Computed values

Calculations on potassium aluminum selenide (KAlSe₂) (space group C2/c, No. 15) (treated as non-magnetic) with r2SCAN+rVV10 yield an atomic volume of 29.0 Å^3/atom.

With r²SCAN, we obtain for lanthanum cobalt iodide (La₇CoI₁₂) (space group P1̄, No. 2) an atomic volume of 42.6 Å^3/atom.

With r2SCAN+rVV10, we obtain for SbB₄As₃O₁₆ (space group I4̄, No. 82) an atomic volume of 11.6 Å^3/atom.

Calculations on SrCaCu2 (space group P-6m2) with r2SCAN+rVV10 yield an atomic volume of 28.3 Å^3/atom.

With r2SCAN+rVV10, we obtain for CdI2 (space group R-3m) an atomic volume of 35.9 Å^3/atom. Measurements on it find a volume of 35.47 Å³/atom (diffraction).

With r²SCAN, we obtain for Ce2ThO6 (space group Immm) an atomic volume of 13.8 Å^3/atom.

Calculations on copper scandium sulfide (CuScS₂) (space group P3m1, No. 156) with HSE yield an atomic volume of 18.4 Å^3/atom. Experiment gives CuScS2 (P3m1) a volume of 18.40 Å³/atom (diffraction).

Calculations on Ba3SrTi3GeO12 (space group P21) with r²SCAN yield an atomic volume of 12.4 Å^3/atom.

Calculations on K₂TlAsS₃ (space group P2₁3, No. 198) with r2SCAN+rVV10 yield an atomic volume of 28.5 Å^3/atom.

Calculations on intermetallic LiAuBi (space group F4̄3m, No. 216) with r²SCAN yield an atomic volume of 23.3 Å^3/atom.

With r2SCAN+rVV10, we obtain for K2ThF6 (space group P-62m) an atomic volume of 15.5 Å^3/atom.

Calculations on ordered Hf₀.₅Zr₀.₅B (space group Amm2, No. 38) with r²SCAN yield an atomic volume of 13.2 Å^3/atom.

With r²SCAN, we obtain for intermetallic NbIr (space group P4/mmm, No. 123) an atomic volume of 15.8 Å^3/atom. Measurements on it find a volume of 15.68 Å³/atom (diffraction).

With r²SCAN, we obtain for lithium calcium carbide (Li₂CaC) (space group Pmmn, No. 59) an atomic volume of 14.0 Å^3/atom.

With r²SCAN, we obtain for LaNiAsN (space group P4/nmm, No. 129) an atomic volume of 18.4 Å^3/atom.

Calculations on bismuth indium aluminum selenide (Bi₂InAlSe₅) (space group R3m, No. 160) with optB86b-vdW yield an atomic volume of 28.1 Å^3/atom.